Simulation summary

monoclinic LiAuF₄ in P2₁/c by r2SCAN+rVV10 => ρ 6.25 g cm⁻³, cohesive energy 3.39 eV atom⁻¹
BaCdSbP in P4/nmm by PBEsol => net spin moment 0.00 Bohr magnetons per atom
RbCdSb in P-6m2 by r2SCAN+rVV10 => net spin moment 0.00 Bohr magnetons per atom
orthorhombic Tl₂CaO₄ in Cmcm by r²SCAN => average volume per atom 13.9 Å3/atom [experiment: volume 13.72 Å³/atom (diffraction)]
tetragonal YBiTe in P4/nmm by r²SCAN => width of the photon-energy interval showing hyperbolic behaviour 1.40 eV, chroma C* 9, L* value 65, a* (redness/greenness) 3, b* color value (+ yellow, − blue) -9, lowest plasma energy ħω_p over all polarisations 0.97 eV
Sr19V12O49 in P3 by r²SCAN => average volume per atom 16.4 Å3/atom
NaInSnTe4 in I-4 by r²SCAN => r2SCAN electronic dielectric constant 7.22
rhombohedral RbSb(PF₆)F₃ in R3m, gap: G0W0 by the Bethe-Salpeter equation (on r2SCAN's bands) => Bethe-Salpeter binding energy E_b of the first singlet exciton 3.076 eV, E(first bright exciton) − E(S_1) 0.000 meV, offset above S_1 of the lowest singlet exciton that is not optically dark 0.000 meV, total oscillator strength density of the lowest-lying bright exciton 2.13 per nm³, f_osc (first bright exciton, optimal polarization) 3.2 per nm³, singlet–triplet exchange splitting of the lowest exciton 1902.1 meV
rhombohedral Li₂SrCu₂P₂ in R3̄m by r2SCAN+rVV10 => average volume per atom 16.1 Å3/atom
trigonal K₂Tl₂V₂O₇ in P3̄m1 by r2SCAN, averaged at 300 K => avg. m_h* 0.57 m0
orthorhombic MgZnTh₂N₄ in Pmma by r²SCAN => net spin moment 0.00 Bohr magnetons per atom
monoclinic SbBO₃ in P2₁/c by r²SCAN => average volume per atom 14.4 Å3/atom
cubic SrAgH₃ in Pm3̄m by anisotropic Eliashberg theory in PBEsol => critical temperature within the anisotropic Migdal–Eliashberg formalism 0.0 K
monoclinic K₂BeTiO₄ in P2₁ by r²SCAN => computed energy gap 5.16 eV
hexagonal La₅Ge₃P in P6₃/mcm by r2SCAN+rVV10 => ρ 6.03 g cm⁻³, E_hull (compound itself excluded from the hull) 91 meV atom⁻¹, cohesive energy 5.17 eV atom⁻¹, density of states at the Fermi level 0.06 per eV per atom
tetragonal CaTe₃ in I4/mmm by r2SCAN+rVV10 => net spin moment 0.00 Bohr magnetons per atom